DFT results

Ti2WAl3 (No. 10); HISS; calculated electronic band gap 0.00 eV
Fe8B3C (No. 89); DFT-r2SCAN; net magnetization 1.53 μB per atom
AlB2-type VB2; DFT-HSE06; average volume per atom 7.6 A^3/atom [measured: volume 7.93 Å³/atom (295 K, diffraction)]
CdAlSbS (No. 160); r2SCAN+D3(BJ); calculated electronic band gap 0.66 eV
Y2CuGa (Fm-3m); OFR2; E_form -0.45 eV per atom
NbMo3 (No. 123); DFT-PBEsol; average volume per atom 15.8 A^3/atom
RbAuTeSe2 (No. 15); PET-OMat-S (machine-learned potential); average volume per atom 33.8 A^3/atom
Zr2CN4 (No. 164); DFT-PBEsol; elastic tensor component C13 115.5 GPa; elastic tensor component C33 320.1 GPa; elastic tensor component C44 15.08 GPa; VRH Poisson's ratio 0.408; longitudinal wave velocity of the polycrystalline aggregate 6.676 km s⁻¹; speed of sound (shear waves, polycrystal) 2.633 km s⁻¹